Crystal & Symmetry & measured & Theory & Energy of formation [eV per atom] \\
\hline
ordered Cd$_{0.5}$Zn$_{0.5}$GeN$_{2}$ & I$\bar{4}$ & - & DFT-r2SCAN & -0.17 \\
Ni3Rh2CdGa4Pb & P4/nmm & - & DFT-r2SCAN & -0.37 \\
CsNiGe$_{2}$Te$_{6}$ & P312 & - & r²SCAN+rVV10 & -0.24 \\
CS$_{2}$ (carbon disulphide) & Cmce & - & r²SCAN+rVV10 & 0.30 \\
TaOI$_{3}$ (tantalum oxide triiodide) & P2$_{1}$/m & - & r²SCAN+rVV10 & -1.22 \\
Sr$_{23}$SnSi$_{8}$O$_{40}$ & P4 & - & DFT-r2SCAN & -3.15 \\
K2PbSnBr2Cl4 & P1 & - & r²SCAN+rVV10 & -1.59 \\
Ga$_{2}$Hf$_{5}$N$_{3}$ & R$\bar{3}$m & - & DFT-r2SCAN & -1.34 \\
Co$_{2}$AlTe & I4/mmm & - & DFT-r2SCAN & -0.17 \\
ordered CuGaTe$_{0.5}$Se$_{1.5}$ & C2 & - & DFT-r2SCAN & -0.50 \\
CaAl2ThO6 & P21/m & - & DFT-r2SCAN & -3.57 \\
LiB$_{32}$P$_{32}$ & P$\bar{4}$3m & - & r²SCAN+rVV10 & -0.46 \\
(NO)$_{2}$(S$_{2}$O$_{7}$) & C2/c & (NO)2(S2O7) (phase not stated): formation enthalpy = -253 kcal/mol (298 K) & r²SCAN+rVV10 & -0.81 \\
HgInAlSiAs$_{4}$ & I$\bar{4}$ & - & DFT-HSE06 & -0.27 \\
PdGeSb & P2$_{1}$3 & - & DFT-r2SCAN & -0.17 \\
BaGe$_{4}$O$_{9}$ (barium tetragermanate) & P$\bar{6}$c2 & - & DFT-r2SCAN & -2.08 \\
Ba$_{4}$Sb$_{2}$O & P4/nmm & - & DFT-r2SCAN & -1.79 \\
Sr$_{2}$BiInS$_{5}$ & Cmc2$_{1}$ & - & r²SCAN+rVV10 & -1.47 \\
SrCaSeS & R3m & - & r²SCAN+rVV10 & -2.41 \\
TiCoNiAl & F$\bar{4}$3m & - & DFT-r2SCAN & -0.63 \\
Pd$_{13}$Tl$_{3}$ & Amm2 & - & DFT-r2SCAN & -0.15 \\
monoclinic copper(II) oxide & - & formation enthalpy = -38.5 kcal/mol, or -0.835 eV/atom (291 K) & r²SCAN+U+rVV10 & -0.81 \\
Mn$_{5}$CuSb$_{3}$ & P4/nmm & - & DFT-r2SCAN & -0.13 \\
zinc-blende cadmium(II) sulfide & F$\bar{4}$3m & formation enthalpy = -147.6 kJ/mol, or -0.7651 eV/atom (powder, 298 K, oxide melt drop solution calorimetry) & r²SCAN+rVV10 & -0.78 \\
(NH$_{4}$)$_{2}$CsAgZn$_{4}$F$_{12}$ & Pm & - & DFT-r2SCAN & -1.81 \\
Ti2V2Au6N3 & R-3m & - & DFT-r2SCAN & -0.85 \\
Ba$_{5}$Sb$_{4}$Te$_{3}$ & I4/mmm & - & r²SCAN+rVV10 & -1.31 \\
Be13Se15 & Cm & - & r²SCAN+rVV10 & -0.83 \\
RbCuHfS3 & Cmcm & - & DFT-HSE06 & -1.43 \\
Sc$_{2}$Hf$_{3}$Co$_{3}$Cu$_{2}$Ge$_{2}$Sb$_{3}$ & R3m & - & r²SCANh & -0.64 \\
Lu$_{2}$WO$_{6}$ & P321 & - & DFT-r2SCAN & -3.25 \\
La3CuSiTe7 & P63 & - & DFT-r2SCAN & -1.25 \\